Calculated properties

Within the Bethe-Salpeter equation (on r2SCAN's bands), Ca<sub>2</sub>Cl<sub>2</sub>F<sub>12</sub>Ge<sub>3</sub> [P1] (gap: G0W0) is found to have a lowest singlet exciton binding energy from the Bethe–Salpeter equation of 2.003 eV, an energy of the first bright exciton relative to the lowest singlet exciton of 0.000 meV, a splitting between the lowest singlet and the first non-dark singlet of 0.000 meV, a total oscillator strength of the lowest bright exciton of 0.29 per nm³, an oscillator strength of the first bright exciton along its strongest polarization direction of 0.9 per nm³ and an energy of the lowest singlet exciton relative to the lowest triplet of 1075.3 meV.

molybdenum trioxide [C2/m] (gap: G0W0) was studied in the Bethe-Salpeter equation (on r2SCAN's bands), where its lowest singlet exciton binding energy from the Bethe–Salpeter equation equals 1.670 eV, its energy of the first bright exciton relative to the lowest singlet exciton equals 893 meV, its splitting between the lowest singlet and the first non-dark singlet equals 69 meV, its total oscillator strength of the lowest bright exciton equals 0.81 per nm³, its oscillator strength of the first bright exciton along its strongest polarization direction equals 2.4 per nm³ and its energy of the lowest singlet exciton relative to the lowest triplet equals 224.8 meV.

Within the Bethe-Salpeter equation (on r2SCAN's bands), Cl<sub>4</sub>CuGa [P-42c] is found to have a lowest singlet exciton binding energy from the Bethe–Salpeter equation of 0.755 eV, an energy of the first bright exciton relative to the lowest singlet exciton of 0.000 meV, a splitting between the lowest singlet and the first non-dark singlet of 0.000 meV, a total oscillator strength of the lowest bright exciton of 0.31 per nm³, an oscillator strength of the first bright exciton along its strongest polarization direction of 0.9 per nm³ and an energy of the lowest singlet exciton relative to the lowest triplet of 101.4 meV.

Within the Bethe-Salpeter equation (on r2SCAN's bands), xenon difluoride [I4/mmm] is found to have a lowest singlet exciton binding energy from the Bethe–Salpeter equation of 2.616 eV, an energy of the lowest singlet exciton relative to the lowest triplet of 744.4 meV, an oscillator strength of the first bright exciton along its strongest polarization direction of 0.9 per nm³, a total oscillator strength of the lowest bright exciton of 0.57 per nm³, a splitting between the lowest singlet and the first non-dark singlet of 1596 meV and an energy of the first bright exciton relative to the lowest singlet exciton of 1596 meV.

Within the Bethe-Salpeter equation (on r2SCAN's bands), BrCaCl<sub>4</sub>NaSn [P2<sub>1</sub>/c] is found to have a lowest singlet exciton binding energy from the Bethe–Salpeter equation of 0.893 eV, an energy of the lowest singlet exciton relative to the lowest triplet of 919.8 meV, an oscillator strength of the first bright exciton along its strongest polarization direction of 3.7 per nm³, a total oscillator strength of the lowest bright exciton of 1.24 per nm³, a splitting between the lowest singlet and the first non-dark singlet of 0.000 meV and an energy of the first bright exciton relative to the lowest singlet exciton of 7 meV.

SrCa(O2)2 [C2] (gap: G0W0) was studied in the Bethe-Salpeter equation (on r2SCAN's bands), where its lowest singlet exciton binding energy from the Bethe–Salpeter equation equals 2.082 eV, its energy of the first bright exciton relative to the lowest singlet exciton equals 1427 meV, its splitting between the lowest singlet and the first non-dark singlet equals 0.000 meV, its total oscillator strength of the lowest bright exciton equals 0.11 per nm³, its oscillator strength of the first bright exciton along its strongest polarization direction equals 0.3 per nm³ and its energy of the lowest singlet exciton relative to the lowest triplet equals 1095.0 meV.

Within the Bethe-Salpeter equation (on r2SCAN's bands), MgCN2 [R-3m] is found to have a lowest singlet exciton binding energy from the Bethe–Salpeter equation of 1.929 eV, a splitting between the lowest singlet and the first non-dark singlet of 1484 meV and an energy of the lowest singlet exciton relative to the lowest triplet of 434.8 meV.

Within the Bethe-Salpeter equation (on r2SCAN's bands), cubic barium zirconate is found to have a lowest singlet exciton binding energy from the Bethe–Salpeter equation of 0.346 eV, an energy of the first bright exciton relative to the lowest singlet exciton of 19 meV, a splitting between the lowest singlet and the first non-dark singlet of 19 meV, a total oscillator strength of the lowest bright exciton of 2.23 per nm³, an oscillator strength of the first bright exciton along its strongest polarization direction of 2.2 per nm³ and an energy of the lowest singlet exciton relative to the lowest triplet of 23.9 meV.

3R-copper scandium oxide was studied in the Bethe-Salpeter equation (on r2SCAN's bands), where its lowest singlet exciton binding energy from the Bethe–Salpeter equation equals 0.280 eV, its energy of the first bright exciton relative to the lowest singlet exciton equals 0.000 meV, its splitting between the lowest singlet and the first non-dark singlet equals 0.000 meV, its total oscillator strength of the lowest bright exciton equals 3.68 per nm³ and its oscillator strength of the first bright exciton along its strongest polarization direction equals 5.5 per nm³. When it is measured, the exciton binding is 0.38 eV (the top of a reported range from 0.3 eV).

CuKS [Cmcm] was studied in the Bethe-Salpeter equation (on r2SCAN's bands), where its lowest singlet exciton binding energy from the Bethe–Salpeter equation equals 0.713 eV, its energy of the first bright exciton relative to the lowest singlet exciton equals 0.000 meV, its splitting between the lowest singlet and the first non-dark singlet equals 0.000 meV, its total oscillator strength of the lowest bright exciton equals 3.28 per nm³, its oscillator strength of the first bright exciton along its strongest polarization direction equals 9.8 per nm³ and its energy of the lowest singlet exciton relative to the lowest triplet equals 82.8 meV.

HfO<sub>8</sub>Ti<sub>3</sub> [P-1] was studied in the Bethe-Salpeter equation (on r2SCAN's bands), where its lowest singlet exciton binding energy from the Bethe–Salpeter equation equals 0.506 eV, its energy of the lowest singlet exciton relative to the lowest triplet equals 50.2 meV, its oscillator strength of the first bright exciton along its strongest polarization direction equals 2.0 per nm³, its total oscillator strength of the lowest bright exciton equals 0.67 per nm³, its splitting between the lowest singlet and the first non-dark singlet equals 0.000 meV and its energy spacing from the lowest singlet (S<sub>1</sub>) to the first bright excitonic state equals 0.000 meV.

CuGaAlF7 [P-1] was studied in the Bethe-Salpeter equation (on r2SCAN's bands), where its lowest singlet exciton binding energy from the Bethe–Salpeter equation equals 2.079 eV, its energy of the first bright exciton relative to the lowest singlet exciton equals 1298 meV, its splitting between the lowest singlet and the first non-dark singlet equals 1298 meV, its total oscillator strength of the lowest bright exciton equals 0.17 per nm³, its oscillator strength of the first bright exciton along its strongest polarization direction equals 0.5 per nm³ and its energy of the lowest singlet exciton relative to the lowest triplet equals 719.5 meV.

Ruddlesden-Popper Ba<sub>2</sub>O<sub>4</sub>Zr [I4/mmm] was studied in the Bethe-Salpeter equation (on r2SCAN's bands), where its lowest singlet exciton binding energy from the Bethe–Salpeter equation equals 0.472 eV, its energy of the first bright exciton relative to the lowest singlet exciton equals 240 meV, its splitting between the lowest singlet and the first non-dark singlet equals 93 meV, its total oscillator strength of the lowest bright exciton equals 0.91 per nm³, its oscillator strength of the first bright exciton along its strongest polarization direction equals 1.4 per nm³ and its energy of the lowest singlet exciton relative to the lowest triplet equals 6.7 meV.

Within the Bethe-Salpeter equation (on r2SCAN's bands), O<sub>4</sub>SeTe [P4<sub>2</sub>/n] is found to have a lowest singlet exciton binding energy from the Bethe–Salpeter equation of 0.632 eV, an energy of the first bright exciton relative to the lowest singlet exciton of 380 meV, a splitting between the lowest singlet and the first non-dark singlet of 380 meV and an energy of the lowest singlet exciton relative to the lowest triplet of 268.1 meV.

F<sub>4</sub>H<sub>2</sub>KMg<sub>2</sub>Na [P4/mmm] was studied in the Bethe-Salpeter equation (on r2SCAN's bands), where its lowest singlet exciton binding energy from the Bethe–Salpeter equation equals 1.462 eV, its energy of the first bright exciton relative to the lowest singlet exciton equals 0.000 meV, its splitting between the lowest singlet and the first non-dark singlet equals 0.000 meV, its total oscillator strength of the lowest bright exciton equals 5.57 per nm³, its oscillator strength of the first bright exciton along its strongest polarization direction equals 8.4 per nm³ and its energy of the lowest singlet exciton relative to the lowest triplet equals 850.6 meV.

F<sub>3</sub>Sn [P4<sub>2</sub>/mcm] was studied in the Bethe-Salpeter equation (on r2SCAN's bands), where its lowest singlet exciton binding energy from the Bethe–Salpeter equation equals 0.593 eV and its splitting between the lowest singlet and the first non-dark singlet equals 281 meV.